## tetragonal Mn<sub>2</sub>AuZn [P4/mmm], -0.75% uniaxial strain along [001]
DFT (PBE) results
lattice constant a: 3.241 Å
lattice constant c: 5.769 Å
density: 10.20 g/cm³
mean distance to the nearest neighbour: 2.691 Å
shortest distance from Mn to its first shell of neighbours: 2.673 Å
longest distance from Mn to its first shell of neighbours: 3.241 Å

## monoclinic Nb<sub>2</sub>CoAlS<sub>2</sub> [Pm], -1.5% uniaxial strain along [100]
DFT (PBE) results
lattice constant a: 4.951 Å
lattice constant b: 3.368 Å
lattice constant c: 5.911 Å
density: 6.107 g/cm³
mean distance to the nearest neighbour: 2.346 Å
shortest distance from Nb to its first shell of neighbours: 2.457 Å

## hexagonal cadmium(II) sulfide [P6<sub>3</sub>mc]
DFT (PBE) results
lattice constant a: 4.196 Å
lattice constant c: 27.39 Å
density: 4.596 g/cm³
mean distance to the nearest neighbour: 2.568 Å
shortest distance from Cd to its first shell of neighbours: 2.567 Å
longest distance from Cd to its first shell of neighbours: 2.570 Å
measured: CdS (greenockite, P63mc): density = 4.9 g/cm³ (298 K, specific gravity)

## FeCoPtNi [Pmmm]
DFT (PBEsol) results
lattice constant a: 3.584 Å
lattice constant b: 3.608 Å
lattice constant c: 3.685 Å
density: 12.84 g/cm³
mean distance to the nearest neighbour: 2.543 Å

## rhombohedral GaAl<sub>6</sub>P<sub>7</sub> [R3m]
DFT (PBEsol) results
lattice constant a: 3.866 Å
lattice constant c: 66.26 Å
density: 2.605 g/cm³
mean distance to the nearest neighbour: 2.366 Å

## 2H-AuAlO2 [P63/mmc]
DFT (PBE) results
lattice constant a: 2.932 Å
lattice constant c: 12.32 Å
density: 9.263 g/cm³
mean distance to the nearest neighbour: 1.989 Å

## orthorhombic TaW<sub>2</sub> [Fmmm]
DFT (PBEsol) results
lattice constant a: 3.185 Å
lattice constant b: 4.528 Å
lattice constant c: 13.51 Å
density: 18.70 g/cm³
mean distance to the nearest neighbour: 2.726 Å

## MgInAlO4 [R3m], at 1.5 GPa
DFT (PBEsol) results
lattice constant a: 3.276 Å
lattice constant c: 25.10 Å
density: 4.916 g/cm³
mean distance to the nearest neighbour: 1.938 Å
shortest distance from Mg to its first shell of neighbours: 1.955 Å
longest distance from Mg to its first shell of neighbours: 1.980 Å

## monoclinic BaMoP<sub>2</sub>O<sub>8</sub> [C2/m], +2% biaxial strain in the (001) plane
DFT (PBEsol) results
lattice constant a: 8.563 Å
lattice constant b: 5.372 Å
lattice constant c: 7.632 Å
density: 4.010 g/cm³
mean distance to the nearest neighbour: 1.683 Å
shortest distance from P to its first shell of neighbours: 1.519 Å
measured: BaMoP2O8 (C2/m): a = 8.211, b = 5.276, c = 7.816 Å (diffraction structure refinement, on the paper's own axes)

## rhombohedral ordered Al<sub>0.5</sub>In<sub>0.5</sub>GaS<sub>3</sub> [R3], +2.4% biaxial strain in the (0001) plane
DFT (PBEsol) results
lattice constant a: 6.374 Å
lattice constant c: 16.50 Å
density: 4.065 g/cm³
mean distance to the nearest neighbour: 2.445 Å
shortest distance from In to its first shell of neighbours: 2.557 Å
longest distance from In to its first shell of neighbours: 2.706 Å

## monoclinic LiNiTiO<sub>4</sub> [C2/c]
PBE+U results
lattice constant a: 8.256 Å
lattice constant b: 8.081 Å
lattice constant c: 5.983 Å
β of the conventional cell: 133.5 °

## In3Al2As2Sb3 [Imm2], -1.5% biaxial strain in the (001) plane
DFT (PBE) results
lattice constant a: 4.376 Å
lattice constant b: 4.379 Å
lattice constant c: 31.79 Å
density: 4.980 g/cm³
mean distance to the nearest neighbour: 2.667 Å
shortest distance from As to its first shell of neighbours: 2.543 Å

## monoclinic ordered Ga<sub>0.5</sub>Al<sub>0.5</sub>As [Cm], +1.6% uniaxial strain along [100]
DFT (PBEsol) results
lattice constant a: 13.55 Å
lattice constant b: 4.017 Å
lattice constant c: 6.936 Å
density: 4.410 g/cm³
mean distance to the nearest neighbour: 2.464 Å
shortest distance from Al to its first shell of neighbours: 2.461 Å

## monoclinic YScTa<sub>2</sub>O<sub>8</sub> [P2], +1.5% uniaxial strain along [100]
DFT (LDA) results
lattice constant a: 5.038 Å
lattice constant b: 5.391 Å
lattice constant c: 5.109 Å
density: 7.495 g/cm³
mean distance to the nearest neighbour: 1.956 Å
shortest distance from Y to its first shell of neighbours: 2.204 Å

## L10 PtZn [P4/mmm], at 6 GPa
DFT (PBE) results
lattice constant a: 2.850 Å
lattice constant c: 3.489 Å
density: 15.27 g/cm³
mean distance to the nearest neighbour: 2.665 Å
shortest distance from Zn to its first shell of neighbours: 2.665 Å
longest distance from Zn to its first shell of neighbours: 2.850 Å
measured: PtZn (P4/mmm) at ambient pressure: a = 2.864, c = 3.51 Å (diffraction)

## FeCo8Ni [P3m1]
DFT (PBEsol) results
lattice constant a: 2.452 Å
lattice constant c: 20.00 Å
density: 9.350 g/cm³
mean distance to the nearest neighbour: 2.430 Å